antifluorite sodium selenide / PBEsol / Poisson's ratio (Hill average): 0.249 / longitudinal speed of sound in a polycrystal: 4.135 km/s / transverse speed of sound in a polycrystal: 2.391 km/s / elastic Debye temperature: 266.9 K
TiInN2 (titanium indium nitride) (P4/nmm, No. 129), m/n superlattice, m = 2, n = 2 / r2SCAN / density of states within about 0.4 eV of the Fermi level: 0.261 states/eV per atom
B2AsBi (P-4m2, No. 115) / PBEsol / formation energy: 0.48 eV per atom
Cs2SnBr2Cl4 (I4/mmm) / PET-OMat-S (machine-learned potential) / formation energy: -1.62 eV per atom
ZrMoC (I41md) / r2SCAN / volume: 14.8 Å³ per atom
cubic boron arsenide / GFN1-xTB (tight binding) / volume: 13.1 Å³ per atom [measured: volume = 13.63 Å³/atom (diffraction)]
Zn2STe (R3m), +0.75% biaxial strain in the (0001) plane / PBEsol / transverse speed of sound in a polycrystal: 2.313 km/s / elastic Debye temperature: 267.8 K
rock-salt magnesium sulfide, +2% biaxial strain parallel to (001), zero out-of-plane strain / GW (G0W0@PBE) / calculated band gap: 4.07 eV
graphite (carbon) (P6_3/mmc, No. 194), biaxially strained by -1.2% in the (0001) plane / r2SCAN+rVV10 / energy relative to the unstrained cell: 10.68 meV/atom / mean in-plane stress, positive in tension: -16.46 GPa
B19 TiPt (Pmma) / PBE / formation energy: -0.90 eV per atom
BaCu2Se2 (barium copper selenide) (I4/mmm, No. 139), biaxially strained by -1.5% in the (001) plane / PBEsol (remark: without LO-TO splitting) / highest zone-center phonon frequency: 187 cm⁻¹
B3N2As (I-4m2) / GLLB-SC (remark: doubtful) / mean electron effective mass: 0.38 electron masses